| compound | space group | theory | computed smallest direct gap [eV] | experiment |
|---|---|---|---|---|
| Mn2BaSb2 | #139 | HSE06 | 1.08 | band gap 0.41 eV (tetragonal ThCr2Si2-type, four-probe electrical resistivity) |